Formula	Symmetry	Case	Functional	V/N [Å³/atom]	measured
Sc2PtGa	Fm-3m	-	PET-OMAD-S (machine-learned potential)	17.7	-
SnGe3O8	C2/m	-	rigid-ion Morse (force field)	10.0	-
ordered Mg0.25Zn0.75O	P3m1	+2% strain applied along the [0001] axis	PET-MAD-S 1.6 (machine-learned potential)	11.9	-
InGaPAs	Pmm2	biaxial ε∥ = -0.5%, (100) plane	PET-MAD-S 1.6+D3(BJ) (machine-learned potential)	23.7	-
Ag5InSn2	Pmm2	at p = 4 GPa	DFT (PBE)	19.5	-
TiSn2S3Se3	P3m1	-	PBE+D3(BJ)	22.7	-
Mg2CdPAs	P3m1	-	DFT (PBE)	21.3	-
Bi	P4/nmm	at p = 0.5 GPa	optB88-vdW	34.7	Bi (R-3m) at ambient pressure: volume = 35.07 Å³/atom (78 K, diffraction)
Pb3ZrSn2O9	P4/mmm	-	DFT-LDA	13.5	-
CoPtPdZn	Pmm2	-	SevenNet-l3i5 (machine-learned potential)	14.3	-
PbSnTe2	Pmma	biaxial ε∥ = -0.5%, (001) plane	DFT (PBEsol)	32.5	-
ordered Sn0.5Ge0.5	Pmna	-	WC	29.1	-
PrCo4In8	I4/mmm	-	DFT (PBE)	19.3	-
CTe3Se	Cm	-	rev-vdW-DF2	25.6	-
gray antimony (Sb)	-	-	PET-MAD-S 1.6 (machine-learned potential)	31.7	volume = 30.21 Å³/atom (299 K, diffraction)
MgZnGe2O4	Cm	-	r2SCAN meta-GGA	12.9	-